First-principles data

Hf3ZrO8 (space group I-42m), -1% uniaxial strain along [001] | PET-MAD-S 1.6 (machine-learned potential) | strain energy per atom 1.040 meV/atom | uniaxial stress (+ tensile, − compressive) -3.095 GPa
FeCo5Pt6 (space group Cmmm) | EAM (force field) | lowest zone-center optical phonon frequency (negative if imaginary) 53.24 1/cm
ordered TlGaSe0.5Te1.5 (space group #25), P = 4.5 GPa | DFT-r2SCAN | cell volume per atom 26 A^3/atom
4H-ZnS (space group P63mc) | DFT-PBE | cell volume per atom 20 A^3/atom [measured: volume 19.81 Å³/atom (4-layer polytype, diffraction)]
ordered Ta0.5Nb0.5N (space group #187) | DFT-PBEsol | lowest zone-center optical phonon frequency (negative if imaginary) 151.4 1/cm
CuGe2SnO5 (space group P3m1), +1.5% biaxial strain in the (0001) plane | DFT-PBE | magnetic moment per atom 0.0 μB/atom
Hg2Th (space group #194), biaxially strained by -1.2% in the (10-10) plane | MACE-MPA-0 (machine-learned potential) | strain energy per atom 2.560 meV/atom | average in-plane stress (tensile positive) -1.356 GPa
GeSO3 (space group #11) | DFT-r2SCAN | cell volume per atom 16 A^3/atom
NiAs-type VP (space group P63/mmc) | DFT (LDA) | cell volume per atom 13 A^3/atom [measured: volume 13.62 Å³/atom (diffraction)]
PbCu2PAs (space group #99) | DFT-PBEsol | mean density of states in a window of roughly ±0.2 eV centred on E_F 0.340 states/eV per atom
CoNiB2 (space group #31) | DFT-PBE | mean density of states in a window of roughly ±0.2 eV centred on E_F 0.471 states/eV per atom
Ag3Au (space group #65) | DFT (LDA) | mean density of states in a window of roughly ±0.2 eV centred on E_F 0.276 states/eV per atom
Sn2K2Se5 (space group #15), +2% (010) biaxial strain, out-of-plane dimension fixed | PBE0@PBE | calculated bandgap energy 2.2 eV
Mg4GeSiO8 (space group P3m1) | DFT-PBE | average electron effective mass 0.42 m_0
SnHfNO (space group #160) | DFT (LDA) | mean density of states in a window of roughly ±0.2 eV centred on E_F 0.123 states/eV per atom
ordered W0.375Mo0.625N (space group #164), [1-100] axis strained uniaxially by -2% | DFT-PBEsol | cell volume per atom 10 A^3/atom
LaRbS2 (space group #166), uniaxial [0001] strain of +1.6%, laterally clamped | DFT-PBEsol | avg. NN distance r_NN 3.014 angstrom | minimum distance from Rb to its nearest neighbors 3.382 angstrom | distance from rubidium to the furthest atom in its first coordination sphere 3.382 angstrom
AuIrLa2Si2 (space group #44), [100] axis strained uniaxially by +1.5% | PET-OMAD-S (machine-learned potential) | cell volume per atom 22 A^3/atom
ScInAsI (space group #187) | rev-vdW-DF2 | calculated density 4.668 g/cm³ | avg. NN distance r_NN 2.755 angstrom | a 4.005 angstrom | unit-cell parameter c 18.52 angstrom | average Sc-site bond length (3 nearest neighbors) 2.633 angstrom
ordered CuIn0.5Ga0.5O2 (space group #164) | DFT-PBE | calculated direct band gap 0.846 eV
Cu2La (space group #191), P = 1 GPa | DFT-PBEsol | mean density of states in a window of roughly ±0.2 eV centred on E_F 0.580 states/eV per atom | average v_F 5.470 10⁵ m/s
Bi2FeInO6 (space group R3) | MACE-MPA-0 (machine-learned potential) | lowest zone-center optical phonon frequency (negative if imaginary) 81.32 1/cm
Ni6SbTe2 (space group I4mm), +3.38% shear strain between [001] and [100] | PET-OMAD-S (machine-learned potential) | strain energy per atom 2.672 meV/atom | shear stress τ 1.710 GPa
ordered W0.75Mo0.25O3 (space group #123), [100] axis strained uniaxially by -1% | PET-MAD-S 1.6 (machine-learned potential) | cell volume per atom 14 A^3/atom